Formula & Space group & System & Theory & Remark & Maximum zone-center phonon frequency (no LO-TO splitting) [cm⁻¹] & measured \\
\hline
Sc2Nb2Al3 & P6/mmm & - & PET-MAD-S 1.6 (machine-learned potential) & without LO-TO splitting & 436 & - \\
PbGeSi$_{14}$ & #111 & - & DFT-PBE & without LO-TO splitting & 477 & - \\
Co$_{3}$Ni$_{4}$Ge$_{4}$ & #156 & - & PET-OMat-S (machine-learned potential) & without LO-TO splitting & 313 & - \\
rock-salt caesium chloride & - & at the lattice parameters of CsBr & DFT-PBEsol & without LO-TO splitting & 65 & CsCl (Pm-3m): highest zone-centre phonon = 101 cm⁻¹ (film, far-infrared transmission) \\
InTe (indium(II) telluride) & #187 & at the lattice parameters of InSe & PBE+D3(BJ) & without LO-TO splitting & 238 & - \\
delta-GaSe & P63mc & +2.4% biaxial strain in the (0001) plane, other dimensions held & r2SCAN+D3(BJ)-ATM & without LO-TO splitting & 300 & unstrained GaSe (ε, P-6m2): highest zone-centre phonon = 308 cm⁻¹ (298 K, A1' mode, Raman) \\
BaSrSnTiO$_{6}$ & #25 & - & SevenNet-l3i5 (machine-learned potential) & without LO-TO splitting & 729 & - \\
Zn3BiPAs2 & P-6m2 & - & PET-MAD-S 1.6 (machine-learned potential) & without LO-TO splitting & 334 & - \\
L10 PdZn & P4/mmm & - & DFT-PBE & without LO-TO splitting & 173 & - \\
NaNO2 & Imm2 & +1.6% uniaxial strain along [001], other dimensions held & DFT-PBEsol & without LO-TO splitting & 1340 & unstrained NaNO2 (ferroelectric, Imm2): highest zone-centre phonon = 1320 cm⁻¹ (298 K, nu1 internal mode, A1; only TO frequencies listed) \\
Ni$_{3}$In$_{3}$Sb$_{2}$ & #25 & - & MACE-MPA-0 (machine-learned potential) & without LO-TO splitting & 215 & - \\
Cu$_{6}$ZnBi & #25 & - & PET-OMat-S (machine-learned potential) & doubtful: it relaxed to a cell whose proportions differ from the given one's by over 8%; without LO-TO splitting & 221 & - \\
GaP (gallium(III) phosphide) & #186 & at the lattice parameters of GaAs & DFT-PBE & without LO-TO splitting & 300 & unstrained GaP (F-43m): highest zone-centre phonon = 366 cm⁻¹ (300 K, infrared reflectivity) \\
BAlAsBi & #156 & - & SevenNet-l3i5 (machine-learned potential) & without LO-TO splitting & 587 & - \\
GaNbCGe & #156 & - & MACE-MPA-0 (machine-learned potential) & without LO-TO splitting & 439 & - \\
NbFeSb & F-43m & +2.25% shear strain between [001] and [110] & PET-OMat-S (machine-learned potential) & without LO-TO splitting & 274 & - \\
B2 MgEr & - & - & DFT (r2SCAN) & doubtful; without LO-TO splitting & 219 & - \\
ordered PtGe$_{0.25}$Si$_{0.75}$ & #6 & - & PET-OMAD-S (machine-learned potential) & without LO-TO splitting & 401 & - \\
ordered Hg$_{0.5}$Zn$_{0.5}$S & #156 & uniaxial [11-20] strain of -1.5% & Stillinger-Weber (force field) & without LO-TO splitting & 452 & - \\
ordered Mg$_{0.6}$Zn$_{0.4}$Se & #12 & - & MACE-MPA-0 (machine-learned potential) & without LO-TO splitting & 249 & - \\
Zn$_{2}$N & #166 & - & PBE+D3(BJ) & without LO-TO splitting & 331 & - \\
BeTeO$_{4}$ & #82 & shear strain of +5.4% between the [100] and [001] directions & DFT-PBEsol & without LO-TO splitting & 812 & - \\
CdCo$_{3}$O$_{4}$ & #221 & - & revPBE & not the ground state; without LO-TO splitting & 535 & - \\
SrZrS2F2 & P4mm, tetragonal & - & SevenNet-0 (machine-learned potential) & without LO-TO splitting & 408 & - \\
HfTaC2 & P4/mmm & - & MACE-MPA-0 (machine-learned potential) & without LO-TO splitting & 638 & - \\
TaGe$_{2}$ (tantalum digermanide) & #139 & - & DFT (r2SCAN) & doubtful: differences from other cells or methods may come from unequal k-meshes, smearings or other settings; without LO-TO splitting & 227 & - \\
TiPtSi & #216 & - & DFT-PBE & without LO-TO splitting & 282 & - \\
SnIn$_{2}$Te$_{4}$ & - & 2D slab, at the lattice parameters of SnSc$_{2}$Te$_{4}$ & PET-MAD-S 1.6 (machine-learned potential) & without LO-TO splitting & 162 & - \\
ordered Sn$_{0.125}$Si$_{0.875}$C & #6 & - & DFT-PBE & without LO-TO splitting & 896 & - \\
ordered W$_{0.5}$Mo$_{0.5}$S$_{2}$ & #187 & - & PBE+D3(BJ) & without LO-TO splitting & 467 & - \\
ordered KCaCl$_{2.5}$Br$_{0.5}$ & #65 & - & PET-MAD-S 1.6+D3(BJ) (machine-learned potential) & without LO-TO splitting & 301 & - \\
PtCu$_{3}$ & #221 & - & DFT-PBE & without LO-TO splitting & 223 & - \\